Computed values

At the r2SCAN+rVV10 level, Cs2Sn2Se5 in No. 15 shows a formation energy per atom of -0.90 eV atom⁻¹.
At the r2SCAN level, the (111) face of MnIr5 in No. 10 shows a specific surface energy of 2.37 J m-2.
At the r2SCAN level, LiBaBS3 in No. 14 shows an atomic volume of 21.6 Å³ per atom. In the lab, LiBaBS3 (P21/c) shows a volume of 21.44 Å³/atom (diffraction).
At the r2SCAN+rVV10 level, SrZnGe2 in Cmcm shows an elongation ratio of the Wulff shape of 1.25, a Wulff shape flatness of 1.012, a Wulff area fraction of the main facet family of 40 %, a mean surface energy of the equilibrium morphology of 0.85 J m-2, a formation energy at a particle size of 5 nm of -0.329 eV atom⁻¹ and a sphericity of the equilibrium crystal shape of 0.95.
At the r2SCAN+U+rVV10 level, perovskite NdVO3 shows a G-modulus of 89 GPa and an elastic modulus of 231 GPa.
According to r2SCAN, AuSbSO2F6 in No. 14 has a density of 4.50 g/cm³, a signed distance to the hull of all other phases (positive above) of 122 meV atom⁻¹ and an E_coh per atom of 3.55 eV atom⁻¹.
At the RPBE level, the (001) face of La4CoBi2 in No. 139 shows a nitrogen adsorption energy calculated with the RPBE functional of -0.43 eV.
According to r2SCAN, MnCo3Ga4 in No. 123 has a bulk modulus B of 147 GPa.
At the the Wannier-Mott model (on r2SCAN's masses and permittivity) level, MgZn3S4 in No. 215 (remark: by the Wannier-Mott model) shows a calculated electron–hole binding energy counted in the optical gap E_opt of 0.08 eV.
At the PBEsol level, the (111) face of ZrRuSb in No. 216 shows a specific surface energy of 1.50 J m-2.
According to DD-r2SCANH with spin-orbit coupling, potassium tetracyanothallate(III) (KTl(CN)4) in No. 88 has a calculated VBM–CBM gap of 9.59 eV.
At the HSE06 level, cubic distrontium silicide in No. 225 shows a net spin moment of 0.00 μB/atom.
At the a calculation of Eu²⁺'s light (r2SCAN+U ΔSCF and a learned potential's force constants) level, lanthanum calcium oxyborate (Ca4LaO(BO3)3) in No. 8 (site: Ca1) shows a FWHM of the Eu²⁺ emission band at 300 K of 545 meV.
At the r2SCAN level, the (110) surface of Sm2Ir3Ga9 in Cmcm shows a work function Φ of 4.49 eV.
At the r2SCAN level, the (010) face of Sn4Se3S in No. 31 shows a valence band maximum below the vacuum level of 4.70 eV.
At the r2SCAN+rVV10 level, the (11-1) face of SiC6P2H18Cl4 in No. 14 shows a specific surface energy of 0.14 J m-2.
At the r2SCAN level, the (100) face of tetragonal lanthanum vanadate in No. 141 shows an adsorption energy (E_ads) of H2O of -0.74 eV.
At the r2SCAN level, the (100) face of SrZrGeO5 in No. 15 shows a valence band maximum below the vacuum level of 6.39 eV.
At the HSE06 level, Lu3AlO6 in R-3 shows a calculated VBM–CBM gap of 6.08 eV.
According to r2SCAN, CuNi2O4 in No. 141 has a net spin moment of 0.14 μB/atom.
According to r2SCAN+U, scaled to measurement, KAgMg2F6 in No. 123 has a Mn²⁺ emission energy (r2SCAN+U) of 2.01 eV.
According to r2SCAN, CeIrSiN in P4/nmm has a largest local moment of 0.81 μB, a spontaneous magnetization of 0.00 T, a magnitude of the spin polarization at the Fermi level of 0.00 % and an energy by which FM order is favored over the best competing order of -8 meV per magnetic atom.
According to r2SCAN, MgHg2Cd2Te5 in No. 119 has a density of 6.11 g/cm³, a signed distance to the hull of all other phases (positive above) of 4 meV atom⁻¹ and an E_coh per atom of 2.13 eV atom⁻¹.
At the HSE06 with spin-orbit coupling where it matters, averaged at 300 K, over all directions level, Zn2Ge2AsP3 in No. 5 shows a direction-averaged hole mass from HSE06 of 0.40 m0.
At the LDA level, the neutral indium vacancy in ScRh4In3 in No. 139 shows a net moment change per monovacancy (ΔM_vac) of 0.00 μB.
According to r2SCANh, Ba8MgSn7O16 in No. 8 has a calculated Eg^SOC of 1.99 eV, a density of 5.75 g/cm³ and a signed distance to the hull of all other phases (positive above) of 125 meV atom⁻¹.
At the r2SCAN level, the (221) face of perovskite-type TmRh3B shows a specific surface energy of 2.42 J m-2.
According to learned potential, on a structure that it relaxed and DFT didn't, the (001) face of TaV2W2Si10 in No. 5 has a ΔE_H* (MLFF energy and relaxation, not DFT-relaxed) of -0.30 eV, a ΔE_S* (MLFF energy and relaxation, not DFT-relaxed) of -2.25 eV and an E_ads(H) − E_ads(S) from an MLIP (MLIP-relaxed structure, no DFT relaxation) of 1.95 eV.
According to r2SCAN, the (331) face of pyrochlore Y2Mn2O7 (remark: may be polar) has a specific surface energy of 1.53 J m-2.
According to r2SCAN, the (111) face of HfZr15O32 in No. 1 has a specific surface energy of 1.18 J m-2.
According to a hydrogen-like model (on r2SCAN's band mass), interstitial N in zinc-blende InSb in F-43m (remark: a hydrogen-like estimate) has a donor ionisation energy (EC − ED) of 0.00 eV and a deepest defect level measured from the nearest band edge of 0.00 eV.
At the r2SCAN+rVV10 level, Sr2CaO3 in No. 164 shows a net spin moment of 0.00 μB/atom.